Simulation summary

formula  space group  case  expt.  theory  remark  result
tetragonal Cu2O4Zn  I41/a  -1% isotropic strain within the (110) plane  -  DFT-PBEsol  -  lattice constant c 7.979 Å; density 6.008 g/cm³; mean distance to the nearest neighbour 1.864 Å; shortest distance from Cu to its first shell of neighbours 1.846 Å; longest distance from Cu to its first shell of neighbours 1.865 Å; strain normal to the (110) plane 1.514 %
inverse perovskite Ca3OSn  -  -  -  DFT-PBE  without LO-TO splitting  top optical phonon 280 cm-1
trigonal Mg2O3Zn  P-3m1  -2% isotropic strain within the (0001) plane  -  DFT (LDA)  -  volume 8.9 Å³/atom
zinc-blende SiGe  F-43m  +3.6% biaxial strain in the (110) plane, other dimensions held  -  DFT-PBEsol  -  mean distance to the nearest neighbour 2.439 Å; shortest distance from Si to its first shell of neighbours 2.439 Å; longest distance from Si to its first shell of neighbours 2.472 Å
KInP2S7  C2  +1.5% biaxial strain in the (010) plane  unstrained KInP2S7 (C2): volume 24.74 Å³/atom (diffraction)  DFT-r2SCAN  -  volume 26.2 Å³/atom
Cd2SSe  P3m1  -  -  DFT (LDA)  -  elastic constant C33 95.96 GPa; elastic constant C44 13.23 GPa; Poisson's ratio (Hill average) 0.385; longitudinal speed of sound in a polycrystal 3.960 km/s; transverse speed of sound in a polycrystal 1.710 km/s; elastic Debye temperature 194.8 K
CoCl2  -  sheet, +0.5% uniaxial strain in its plane, at right angles to a shortest lattice vector  -  DFT-PBE  -  electron affinity 5.89 eV
hexagonal BLaPt3  P6/mmm  -  -  PET-OMat-S (machine-learned potential)  -  volume 17.6 Å³/atom
tetragonal BiMn2O6Sr  I4mm  ferromagnetic order  -  DFT-r2SCAN  -  calculated band gap 0.00 eV
WTi3Se4Te4  P3m1  on the lattice of WMo3Se4Te4  -  DFT (LDA)  -  density of states within about 0.4 eV of the Fermi level 0.670 states/eV per atom
cinnabar-type HgSe  P3221  +0.75% biaxial strain in the (0001) plane  unstrained HgSe (F-43m): band gap 0.0 eV (zero-gap material)  GW (G0W0@PBE)  -  calculated band gap 1.16 eV
orthorhombic O6SbTlZr2  Amm2  -  -  DFT-PBEsol  -  density 7.003 g/cm³; mean distance to the nearest neighbour 2.092 Å; lattice constant a 8.227 Å; lattice constant b 5.813 Å; lattice constant c 5.994 Å; mean distance from the Zr site to its 4 nearest neighbours 2.050 Å
tetragonal Al3EuGa  I-4m2  -1% isotropic strain within the (001) plane  -  DFT-PBEsol  -  strain normal to the (001) plane 0.850 %
cubic In2O  Pn-3m  -  -  PET-MAD-S 1.6 (machine-learned potential)  without LO-TO splitting  top optical phonon 375 cm-1
trigonal HgSe2Zn  P3m1  ordering with P3m1 symmetry, 12% of pairs unlike  -  PET-OMAD-S+D3(BJ) (machine-learned potential)  -  volume 24.6 Å³/atom
orthorhombic CrFe2  Fmmm  +1% isotropic strain within the (001) plane  -  DFT-r2SCAN  -  net moment 0.00 μB/atom
monoclinic AlAs3Ga2  Cm  -  -  DFT-PBE  -  energy relative to the Cm order with 44% unlike pairs -0.541 meV/atom
monoclinic Ge2Pt5Si3  C2/m  -  -  MACE-MPA-0 (machine-learned potential)  without LO-TO splitting  top optical phonon 358 cm-1
tetragonal O4TiV  P-421m  +2% uniaxial deformation along [110]  -  DFT-PBEsol  -  mean transverse strain -0.219 %
trigonal Ge2Si  P3m1  -  -  PBE0@PBE  -  calculated smallest direct gap 1.828 eV
2H-CSi  -  -  CSi (cubic, F-43m): smallest direct gap 6.0 eV (300 K)  DFT-HSE06  -  calculated smallest direct gap 5.070 eV
orthorhombic Al4GaSb5  Imm2  -  -  DFT (LDA)  -  energy of formation -0.16 eV/atom
Te2Zr  -  nanosheet  -  DFT-r2SCAN  doubtful  work function 4.93 eV
MnFe3  C2/m  +1.5% uniaxial strain along [100]  -  DFT (LDA)  -  volume 9.8 Å³/atom
cubic O2V  Fm-3m  -  -  r2SCAN+rVV10  -  density of states within about 0.2 eV of the Fermi level 0.602 states/eV per atom; mean Fermi velocity 1.528 10⁵ m/s; spin polarisation near the Fermi level 99.99 %; largest spin moment on one atom 1.170 μB
hexagonal diamond Si  P63/mmc  -  Si (Fd-3m): Debye temperature 645 K (single crystal, 280 K)  vdW-DF-cx  -  elastic Debye temperature 607.2 K
orthorhombic GeMg6SiSn  Imm2  -  -  DFT-PBEsol  doubtful: the gap is so narrow that the bands may be crossed or inverted  calculated band gap 0.13 eV
rhombohedral GaInSe3  R-3  -  -  PBE+D3(BJ)  doubtful  density of states within about 0.2 eV of the Fermi level 0.029 states/eV per atom
orthorhombic Cr8MnNi3O16  Pmm2  -  -  PBE+U  -  lattice constant a 6.040 Å; lattice constant b 6.072 Å; lattice constant c 8.348 Å
rhombohedral GeHfO6Zn2  R3  -  -  MACE-MPA-0+D3(BJ) (machine-learned potential)  -  volume 10.9 Å³/atom
orthorhombic CrPb2S6Sn  Amm2  -  -  DFT-r2SCAN  doubtful: it includes the strain energy of another functional's geometry  energy of formation -0.42 eV/atom
monoclinic CrNaO2  C2/m  +3% isotropic strain within the (001) plane  -  PBE+U  -  net moment 0.00 μB/atom